Simulation summary

PBE predicts that YCoGa2 (No. 63) has a formation energy of -0.54 eV per atom.
r2SCAN predicts that Na3Sc4Ti2O8 (No. 166) has a volume per atom of 11.7 A^3/atom.
r2SCAN predicts that SrMn3CuAs3 (No. 25) has a mass density of 5.59 g/cm³, a cohesive energy of 3.62 eV per atom and a total density of states (TDOS) at E_F of 0.103 per eV per atom.
r2SCAN gives B33 zirconium cobalt a maximum magnetic moment on an individual atom of 0.98 μB, a spontaneous magnetization of 0.00 T, an absolute value of the spin polarization at E_F of 0.0 % and an energy of the lowest non-ferromagnetic order relative to the ferromagnetic state of -48 meV per magnetic atom.
r2SCAN gives CaMgZnAs2 (No. 10) a volume per atom of 22.0 A^3/atom.
r2SCAN+D4 gives Si2H5Cl3 (No. 2) a total magnetic moment per atom of 0.00 μ_B/atom.
r2SCAN predicts that LiTiVO4 (No. 91) has a volume per atom of 10.3 A^3/atom.
r2SCAN gives YHSe (No. 187) an ion-clamped dielectric constant (r²SCAN) of 7.81.
a learned potential, on a structure that the potential relaxed and DFT didn't gives MgCoSi (Imma) a MLIP-relaxed volume (no DFT relaxation) of 13.33 A^3/atom, a MLIP formation energy (MLIP-relaxed structure, no DFT relaxation) of -0.289 eV per atom and a MLP-predicted formation energy with respect to competing phases for a structure relaxed by the MLP only, without DFT of 82 meV per atom.
r2SCAN gives Sr3Cu2Cr2O5S2 (I4/mmm) a total magnetic moment per atom of 0.00 μ_B/atom.
PBE gives Ti2NbMo (F-43m) a mass density of 7.02 g/cm³, a formation energy ΔE_cp relative to the most competing phases of 29 meV per atom, a cohesive energy of 5.98 eV per atom and a total density of states (TDOS) at E_F of 1.78 per eV per atom.
When BaWO4 (I41/a) is measured, the formation enthalpy is -407 kcal/mol (298 K). PBE predicts that barium tungsten oxide (BaWO4) (No. 152) has a formation energy of -2.60 eV per atom.
r2SCAN gives RbPdAuCl4 (No. 15) a volume per atom of 28.4 A^3/atom.
r2SCAN predicts that Li2SrIr3 (No. 191) has a total magnetic moment per atom of 0.00 μ_B/atom.
Experiment gives SnO2 (P42/mnm) a volume of 11.92 Å³/atom (diffraction). r2SCAN+rVV10 gives cassiterite (tin(IV) oxide) a volume per atom of 12.0 A^3/atom.
r2SCAN gives calcium aluminum silicon nitride (CaAlSiN3) (No. 9) a formation energy of -1.53 eV per atom.